Computed values

Stillinger-Weber (force field) gives Zn₆S₃Se₂Te (#156) (ε_biax = +1.5% in the (0001) plane) an E_strain of 5.417 meV atom⁻¹ and a mean in-plane stress (negative in compression) of 2.543 GPa.

GLLB-SC predicts that CaMg2Sb2 (P-3m1) (+3% biaxial strain in the (0001) plane, other dimensions held) has a computed bandgap energy of 1.55 eV.

mBEEF predicts that Co₄CuAgAl₂ (#65) (ε_biax = +4.5% in the (001) plane) has a density of states within about 0.2 eV of the Fermi energy of 0.411 states/eV per atom, a spin polarization ratio near the Fermi energy of -17.10 % and a largest single-site spin moment (m_max) of 1.628 μ_B.

HSE06 predicts that Mg₂CdHgS₃Se (#6) has an E_f of -1.03 eV atom⁻¹.

r²SCAN gives Nb₂Si (#140) an average volume per atom of 16.3 Å3/atom.

SCAN predicts that CaRhSi (#129) has a density of states within about 0.2 eV of the Fermi energy of 0.442 states/eV per atom.

HSE06 predicts that MgBi₂O₆ (#12) (remark: without LO-TO splitting) has a maximum zone-center phonon frequency (no LO-TO splitting) of 714 cm-1.

HSE06 predicts that La₂HfN (#71) has an isotropic aggregate V_S of 2.119 km s⁻¹ and a Debye temperature derived from elastic moduli of 236.1 K.

LDA gives Ga₄SiGeTe₂ (#82) (remark: doubtful) an electron effective mass m* of 0.14 m0.

r2SCAN+rVV10 gives SnTe (#62) a frequency of the lowest Γ-point optical mode (negative values denote imaginary frequencies) of 21.11 cm-1.

PET-OMat-S (machine-learned potential) predicts that CdZn₂S₂Se (#119) (under an applied pressure of 3 GPa) has a directionally averaged lattice thermal conductivity κ_L at room temperature of 12.26 W/(m·K), an in-plane (⊥ c) lattice thermal conductivity at room temperature of 13.47 W/(m·K) and an isotopically pure lattice thermal conductivity κ_pure at room temperature, averaged over x, y and z of 12.79 W/(m·K).

In experiments on KLaO2 (R-3m), the volume is 18.49 Å³/atom (diffraction). r2SCAN+D3(BJ)-ATM gives KLaO₂ (#194) an average volume per atom of 18.5 Å3/atom.

LAK gives V₅Al (#123) a density of states within about 0.2 eV of the Fermi energy of 0.938 states/eV per atom.

SOGGA11 predicts that V3S4Se2 (P3m1) has a net magnetization of 0.17 Bohr magnetons per atom.

r²SCAN predicts that Ru₂CoAl₃ (#164) has a phonon-induced electrical resistivity parallel to the basal plane at room temperature of 8.317 uOhm cm, a phonon contribution to the c-axis resistivity at room temperature of 8.748 uOhm cm, an electron-phonon coupling strength λ of 0.223 and an electron mean free path (EMFP) at room temperature of 12.29 nm.

N12 predicts that Cu2Si (P-62m) has a density of states within about 0.2 eV of the Fermi energy of 0.259 states/eV per atom.

SevenNet-0 (machine-learned potential) gives Y₂Pd₂O₅ (#84) a B_0 of 128 GPa.

Experimentally, Pd3Sn (Pm-3m) has a = 3.97 Å (cubic (fcc)). r²SCAN predicts that L12 Pd₃Sn has a lattice constant a of 4.001 Å, a ρ_calc of 11.35 g/cc and an average nearest-neighbor distance of 2.829 Å.

PBEsol predicts that NaAgTe (F-43m) has an electron effective mass m* of 0.06 m0.

rev-vdW-DF2 gives SeS₂ (#5) (+0.5% axial strain in the [010] direction) (remark: doubtful: it relaxed to a cell whose proportions differ from the given one's by over 8%) an average volume per atom of 24.4 Å3/atom.

PBEsol predicts that Si₂C₃ (#119) (under an applied pressure of 5 GPa) has a computed min. direct gap of 1.413 eV.

HSE06 predicts that TaW₂Ti₂ (#139) (remark: doubtful: it includes the strain energy of another functional's geometry) has an E_f of 0.05 eV atom⁻¹.

PBEsol gives Cs4H3F (I4/mmm) a Debye temperature derived from elastic moduli of 155.4 K.

PBEsol predicts that SrB2PtO6 (R-3) (+2% biaxial strain in the (11-20) plane) has a static k value of 9.1.

r2SCAN-L gives Si5C3Ge2 (I-4m2) (+1.6% biaxial strain in the (001) plane, other dimensions held) (remark: doubtful) an E_strain of 5.609 meV atom⁻¹.

PBEsol+DMFT predicts that ZrVSi (#129) has a largest lasting magnetic moment of any d shell in the paramagnetic regime of 0.178 μ_B and a maximum short-time (τ = 0) d-shell moment of 1.855 μ_B.

PBEsol predicts that CaB2O4 (Cccm) (remark: without LO-TO splitting) has a maximum zone-center phonon frequency (no LO-TO splitting) of 1233 cm-1.

PBEsol gives ZrCoGa5 (P4/mmm) a phonon-induced electrical resistivity parallel to the basal plane at room temperature of 12.91 uOhm cm, a phonon contribution to the c-axis resistivity at room temperature of 33.17 uOhm cm, an electron-phonon coupling strength λ of 0.365 and an electron mean free path (EMFP) at room temperature of 8.930 nm.

LDA predicts that Pb₄CGe₃ (#156) has an average volume per atom of 25.7 Å3/atom.

rSCAN predicts that HfNbV₂C₄ (#10) (remark: doubtful: it includes the strain energy of another functional's geometry) has an E_f of -0.68 eV atom⁻¹.

PBEsol+DMFT gives Rh₂Cu₃ (#166) (with the lattice vectors of Au₂Cu₃) a largest lasting magnetic moment of any d shell in the paramagnetic regime of 0.366 μ_B, a maximum short-time (τ = 0) d-shell moment of 1.264 μ_B and a quasiparticle mass enhancement of 1.396.

PBEsol predicts that Ga₂Al₂N₃P (#35) (ε_biax = +1.5% in the (001) plane) has a computed bandgap energy of 0.22 eV.